HfCa2GeO6 (space group P21/c, monoclinic) was studied in HSE06 hybrid DFT, where its computed Eg (direct) equals 6.40 eV and its computed energy gap including spin-orbit interaction equals 6.27 eV. CsRbK2Ge9 (space group I4mm) was studied in r2SCANh, where its computed Eg (direct) equals 1.97 eV, its ρ equals 3.69 g/cc and its energy relative to the most stable decomposition products equals 43 meV per atom. Within HSE06 hybrid DFT, NaSr2CuTi2Ta2O12 (space group P42/n) is found to have a computed Eg (direct) of 1.23 eV and a computed energy gap including spin-orbit interaction of 1.20 eV. Cd2SnGeN4 (space group I-4) was studied in HSE06 hybrid DFT, where its computed Eg (direct) equals 1.24 eV and its computed energy gap including spin-orbit interaction equals 1.24 eV. K2Rb2Ge8Si (space group I4mm, tetragonal) was studied in r2SCANh, where its computed Eg (direct) equals 1.92 eV, its ρ equals 3.44 g/cc and its energy relative to the most stable decomposition products equals 63 meV per atom. Within HSE06 hybrid DFT, SnTiBa2O6 (space group Amm2, orthorhombic) is found to have a computed Eg (direct) of 4.23 eV and a computed energy gap including spin-orbit interaction of 3.81 eV. zincblende zinc monosulfide was studied in HSE06 hybrid DFT, where its computed Eg (direct) equals 3.38 eV. When it is measured, the band gap is 3.7 eV (zinc blende). Within HSE06 hybrid DFT, SiO2 (space group Pna21) is found to have a computed Eg (direct) of 7.62 eV. When SiO2 (P42/mnm) is measured, the optical gap is 8.75 eV (single crystal, 290 K, optical absorption threshold). Within HSE06 hybrid DFT, tetraboron carbide (space group P21/m, monoclinic) is found to have a computed Eg (direct) of 4.12 eV. As measured, B4C (R-3m) has a band gap of 2.09 eV (boron carbide, exact stoichiometry not stated; later revised value). Within HSE06 hybrid DFT, ordered Hg0.5Cd0.5S (space group Pna21, orthorhombic) is found to have a computed Eg (direct) of 1.32 eV and a computed energy gap including spin-orbit interaction of 1.31 eV. Within HSE06 hybrid DFT, Sn2GeN4 (space group Fd-3m) is found to have a computed Eg (direct) of 1.94 eV and a computed energy gap including spin-orbit interaction of 1.95 eV.